Computed values

We ran GGA-PBE on CdSiBi2 (space group P-4m2) and found that its lowest optical phonon at the zone centre (negative if imaginary) is 24.07 cm⁻¹. When a two-dimensional (2D) nanosheet of As4Se3S3 (uniaxial Δa/a_0 = +1%, with a the shortest lattice vector) is calculated with GGA-PBE, the electron effective mass is 0.91 electron masses. We ran GGA-PBE on YSe (space group Fm-3m) (on the lattice of YS) and found that its bulk modulus is 133 GPa. As measured, YSe (Fm-3m) has a bulk modulus of 82 GPa (powder, high-pressure energy-dispersive XRD). When Gd3Co6Sn5 (space group Immm) is calculated with PBE+U, the formation energy is -0.32 eV per atom. We ran AM05 on Mg2HfSiO6 (space group Cc) (remark: doubtful: it includes the strain energy of another functional's geometry) and found that its formation energy is -2.92 eV per atom. We ran GGA-PBE on Hf2Ge (space group I4/mcm) ((001) plane strained biaxially by +1%) and found that its volume is 19.8 Å³ per atom. We ran GGA-PBE on Be5Pd (space group F-43m) ((110) plane strained biaxially by -1%) and found that its density of states within about 0.2 eV of the Fermi level is 0.148 states/eV per atom, its energy relative to the unstrained cell is 2.110 meV/atom and its mean in-plane stress, positive in tension is -3.777 GPa. When Mn2FePtNi4 (space group Pmm2) ((010) plane strained biaxially by -1.5%) is calculated with GGA-PBEsol, the longest distance from Fe to its first shell of neighbours is 2.581 Å and the strain normal to the (010) plane is 1.750 %. When CoPtPd2Si4 (space group Pm) (on the lattice of CoPtNi2Si4) is calculated with GGA-PBE, the mean distance to the nearest neighbour is 2.312 Å and the mean distance from the Pd site to its 10 nearest neighbours is 2.569 Å. When MnSnN2 (space group P3m1) (+1.5% biaxial strain in the (0001) plane, other dimensions held) is calculated with rev-vdW-DF2, the magnetic moment is 0.62 μB per atom. When HgZn2SeTe2 (space group P3m1) is calculated with PET-OMat-S (machine-learned potential), the elastic constant C44 is 3.97 GPa, the Poisson's ratio (Hill average) is 0.386, the longitudinal speed of sound in a polycrystal is 2.957 km/s, the transverse speed of sound in a polycrystal is 1.272 km/s and the elastic Debye temperature is 137.9 K. We ran revPBE on CaSnO2S (space group P4/mmm) (on the lattice of CaTiO2S) and found that its theoretical smallest direct gap is 1.287 eV. We ran GGA-PBEsol on TlGaBi2 (space group P3m1) (fixed InGaBi2 cell) (remark: doubtful) and found that its mean Fermi velocity is 3.374 10⁵ m/s. When Cd2SeTe (space group R3m) (under 3 GPa pressure) is calculated with vdW-DF-cx, the theoretical smallest direct gap is 0.345 eV. We ran r²SCAN+D3(BJ) on TaTi2SnSe8 (space group P2/m) (under 4 GPa pressure) and found that its lattice constant a is 6.345 Å, its lattice constant b is 3.534 Å, its lattice constant c is 11.51 Å, its density is 6.612 g/cm³, its mean distance to the nearest neighbour is 2.560 Å and its shortest distance from Ta to its first shell of neighbours is 2.555 Å. We ran DFT-LDA on Pt3Hg (space group Pm-3m) (remark: without LO-TO splitting) and found that its highest zone-center phonon is 186 cm⁻¹. We ran PET-OMat-S (machine-learned potential) on RuPb2TaO6 (space group Fm-3m) ((111) plane strained biaxially by -2%) and found that its volume is 12.9 Å³ per atom. We ran PET-OMat-S (machine-learned potential) on a two-dimensional (2D) nanosheet of AgBiCl4 (uniaxial Δa/a_0 = +1%, with a the shortest lattice vector) and found that its energy relative to the unstrained cell is 0.381 meV/atom and its uniaxial stress, positive in tension is 0.239 N/m. We ran rVV10 on Ge2SSe (space group Pmn21) and found that its lowest optical phonon at the zone centre (negative if imaginary) is 30.36 cm⁻¹. We ran PET-OMat-S (machine-learned potential) on TiMo3Fe8 (space group P3m1) (-0.5% uniaxial deformation along [0001]) and found that its volume is 12.2 Å³ per atom. When hexagonal cesium magnesium chloride ((0001) plane strained biaxially by -4.5%) is calculated with GGA-PBE, the volume is 27.6 Å³ per atom. We ran PET-MAD-S 1.6 (machine-learned potential) on Y2InGa3N6 (space group P31m) ((0001) plane strained biaxially by -1%) and found that its volume is 14.2 Å³ per atom. When Mg3ZnF8 (space group Cmmm) is calculated with HSE06@PBE, the theoretical smallest direct gap is 8.423 eV. We ran GGA-PBEsol on SnSi2Ge3 (space group I-4m2) ((001) plane strained biaxially by -1.5%) (remark: without LO-TO splitting) and found that its highest zone-center phonon is 392 cm⁻¹.